Computed values

Compound & Symmetry & Case & Theory & Calculated E_g [eV] & experiment \\
\hline
monoclinic MoS₂Se₂W & Pm & under biaxial strain of +1% in the (001) plane & rev-vdW-DF2 & 0.7 & MoS2Se2W (alloy, P63/mmc): optical gap 1.74 eV (nanostructure, UV-Vis absorbance) \\